Calculated properties

LiSr$_2$AgO$_4$ [P4/mmm], under uniaxial strain of -3% in the [001] direction by HSE06 hybrid DFT → theoretical E$_g$ (direct) 2.393 eV, total energy per atom referenced to zero strain 6.602 meV per atom, applied uniaxial stress (σ > 0 for tension) -5.170 GPa
Cd$_6$ZrO$_8$ [Fm-3m] by RS-DDH → theoretical E$_g$ (direct) 1.888 eV
AgSb3S6 [C2/m] by HSE06 hybrid DFT → theoretical E$_g$ (direct) 0.623 eV
AuAgCl$_6$ [P312] by HSE06 hybrid DFT → theoretical E$_g$ (direct) 0.911 eV, hole eff. mass (directional harmonic avg.) 0.841 mₑ
w-BN [P63mc], +1.2% uniaxial strain along [11-20] by DD-r2SCANH → theoretical E$_g$ (direct) 10.67 eV; vs lab value: BN (hexagonal (h-BN), P63/mmc): smallest direct gap 6.45 eV (film, doped, 300 K, photocurrent excitation spectroscopy)
Li$_3$NbO$_4$ (trilithium niobate) [I4/mmm], +1.5% biaxial strain in (110), no Poisson relaxation by HSE06 hybrid DFT → theoretical E$_g$ (direct) 2.731 eV, total energy per atom referenced to zero strain 3.327 meV per atom, average in-plane stress (σ$_{xx}$ + σ$_{yy}$)/2 (tensile > 0) 3.862 GPa
GaBiO$_4$ [Cmmm], shear strain of +4.5% between the [100] and [001] directions by HISS → theoretical E$_g$ (direct) 2.408 eV, total energy per atom referenced to zero strain 5.489 meV per atom, stress in shear 3.455 GPa
chalcopyrite silver indium ditelluride, under an applied pressure of 1.5 GPa by r2SCAN meta-GGA → theoretical E$_g$ (direct) 0.627 eV; vs lab value: AgInTe2 (I-42d) at ambient pressure: smallest direct gap 1.12 eV (300 K, absorption)
orthorhombic beryllium silicon nitride [Pna2$_1$], under an applied pressure of 2.5 GPa by HSE06 hybrid DFT → theoretical E$_g$ (direct) 6.675 eV
SnTiS$_2$Se$_2$ [P3m1] by SCAN0 → theoretical E$_g$ (direct) 1.787 eV
GeTe$_2$ (germanium ditelluride) [Fdd2], +1.5% isotropic strain within the (001) plane by DD-r2SCANH → theoretical E$_g$ (direct) 1.589 eV
beta-plumbic oxide [P4$_2$/mnm], -1.2% isotropic strain within the (100) plane by HSE06 hybrid DFT → theoretical E$_g$ (direct) 0.727 eV, total energy per atom referenced to zero strain 1.998 meV per atom, average in-plane stress (σ$_{xx}$ + σ$_{yy}$)/2 (tensile > 0) -2.062 GPa